Simulation summary

## S4SnZr [C2/m], sheet, 2 monolayers
PBE+D3(BJ) results
ionisation energy: 6.52 eV

## 3R-MoS2 [R3m], sheet, 3 layers
DFT (LDA) results
remark: doubtful
ionisation energy: 5.40 eV
experiment: MoS2 (2H monolayer, P63/mmc): ionisation energy = 6.02 eV (monolayer, UPS)

## GeO4Si [C2]
SevenNet-0+D3(BJ) (machine-learned potential) results
enthalpy of formation: -2.25 eV/atom

## pyrite-type PdSe2, neutral Se-on-Pd antisite defect (Se_Pd), supercell size: 24 atoms, chemical potential limit: Pd-rich
SevenNet-0 (machine-learned potential) results
ΔEf: 1.81 eV

## AlGaMn2Sn2 [P4mm], neutral Sn-on-Ga antisite defect (Sn_Ga), 24-atom supercell
DFT-PBEsol results
electronic density of states near the Fermi level (within about 0.4 eV): 0.646 states/eV per atom
DOS spin polarization near EF: -21.23 %
highest spin moment of any atom: 2.095 Bohr magnetons

## AlN(110) surface [F-43m], film thickness 6.2 Å
PET-OMat-S (machine-learned potential) results
surface formation energy: 2.26 J m⁻²

## sillimanite (Al2O5Si), neutral missing Al atom (v_Al) (4-fold site), 32-atom supercell
HSE06@PBE results
theoretical largest spacing between adjacent energy levels near the Fermi level: 4.253 eV
theoretical energy gap between occupied and unoccupied states: 2.046 eV
net spin magnetization integrated over the cell: 3 Bohr magnetons
highest spin moment of any atom: 0.482 Bohr magnetons
experiment: undoped Al2O5Si (Pnma): band gap = 9.1 eV (single crystal, XPS valence edge plus core-level electron energy loss onset)

## A15 Mo3Ga [Pm-3n], Zn substituting for Ga, 25% Zn
DFT (LDA) results
electronic density of states near the Fermi level (within about 0.4 eV): 0.460 states/eV per atom

## Mg3SnGe2Si2N8 [P1]
SevenNet-0 (machine-learned potential) results
enthalpy of formation: -0.66 eV/atom

## Br4KSc(010) surface [Cmmm], film thickness 15.9 Å
DFT-HSE06 results
theoretical E_gap: 3.61 eV

## NbPt2(010) surface [Immm], film thickness 5.9 Å
DFT-PBE results
work function: 4.21 eV

## MgPbSe3Sn3Te2 [Cm]
SevenNet-0 (machine-learned potential) results
enthalpy of formation: -0.53 eV/atom